Computed values

According to HSE06, S1 Se5 Si1 Sn2 [P3m1] has a computed E_g (direct) of 1.379 eV.
At the DD-r2SCANH level, O2 S1 [Aea2] (at p = 2 GPa) shows a computed E_g (direct) of 7.126 eV.
At the r2SCANh+SOC level, Al2 As3 B4 P1 Sb2 [Cm] (ε_[010] = -3%, uniaxial) shows a computed E_g (direct) of 0.952 eV.
At the HSE06 level, Cd3 S3 Se2 Sn2 [Imm2] shows a computed E_g (direct) of 1.472 eV.
At the HSE06 level, F8 Na2 U1 [I4/mmm] (under biaxial strain of +3.6% in the (001) plane, other dimensions fixed) shows a computed E_g (direct) of 4.884 eV, a total energy per atom referenced to zero strain of 4.647 meV/atom and a half-trace of the in-plane stress tensor (compression negative) of 1.230 GPa.
According to SCAN0, MgHg2ZnSe4 [R3m] has a computed E_g (direct) of 1.718 eV.
At the r2SCAN level, InGa3AlSb5 [Cm] (+3% uniaxial strain along [1-100]) (remark: doubtful: the gap is so narrow that the bands may be crossed or inverted) shows a computed E_g (direct) of 0.054 eV.
According to PBEsol, Ga1 In1 Mg1 O6 Zn2 [Pm] (under biaxial strain of +1.5% in the (001) plane, other dimensions fixed) has a computed E_g (direct) of 0.834 eV.
At the B3LYP level, Cd2 Pb1 Se4 Zn1 [Cm] (+0.8% (010) biaxial strain) shows a computed E_g (direct) of 2.151 eV.
At the r2SCANh level, Ba3 Bi4 Sc2 [C2/m] (+1.5% (100) biaxial strain) shows a computed E_g (direct) of 1.161 eV.
At the HSE06 level, Hg2 Se4 Te1 Zn3 [R3m] shows a computed E_g (direct) of 0.698 eV.
According to HSE06+D3, Br4 C2 [P21/c] (at p = 2 GPa) has a computed E_g (direct) of 4.483 eV and a hole effective mass m_h* harmonically averaged over directions of 2.057 m₀.
At the HSE06+D3 level, tetradymite-type Bi2Se2Te shows a computed E_g (direct) of 1.365 eV and a median energy of optical transitions of 2.980 eV. In the lab, Bi2Se2Te (alloy, R-3m) shows a band gap of 0.25 eV (ARPES at 10-80 K).
According to r2SCAN+D3(BJ), V2Se5 [Pmmn] has a computed E_g (direct) of 0.519 eV.
At the PBEsol level, NaCu2VS4 [P-42m] (+2.4% uniaxial strain along [110]) shows a computed E_g (direct) of 1.164 eV.
According to HSE06@PBE, KH2PO3S [Cm] (+1% biaxial strain in the (001) plane) has a computed E_g (direct) of 5.989 eV.
According to evGW0@r2SCAN, Hg3 Mg1 S4 [R3m] (+2.4% (0001) biaxial strain) has a computed E_g (direct) of 0.704 eV.
At the HSE06+D3 level, C30H18 [P21/c] (at 2 GPa) shows a computed E_g (direct) of 3.136 eV and a hole effective mass m_h* harmonically averaged over directions of 1.033 m₀.
According to evGW0@PBEsol, Ge1 Hf2 O8 Sn1 [Cmmm] (lattice parameters set to Hf2TiGeO8 values) has a computed E_g (direct) of 4.278 eV.
At the HSE06 level, Na1 O5 P1 Zr1 [C2/c] (+2.4% (001) biaxial strain) shows a computed E_g (direct) of 5.889 eV and a median energy of optical transitions of 11.85 eV.
At the HSE06+D3 level, SeO2 [Pmc21] (+1.5% biaxial strain in the (100) plane, other dimensions held) shows a computed E_g (direct) of 5.561 eV, a median energy of optical transitions of 9.156 eV, a total energy per atom referenced to zero strain of 0.299 meV/atom and a half-trace of the in-plane stress tensor (compression negative) of 0.594 GPa.
According to LDA, GaSb2Se [C2/m] (remark: doubtful: the gap is so narrow that the bands may be crossed or inverted) has a computed E_g (direct) of 0.307 eV.
According to HSE06, Al4 Ga1 N8 Sc3 [Cm] (-1% (010) biaxial strain) has a computed E_g (direct) of 4.514 eV, a total energy per atom referenced to zero strain of 2.259 meV/atom and a half-trace of the in-plane stress tensor (compression negative) of -2.923 GPa.
According to mBJ, K2NiF4-type Ba2SnO4 (shear strain of +1.5% between the [110] and [001] directions) has a computed E_g (direct) of 4.389 eV.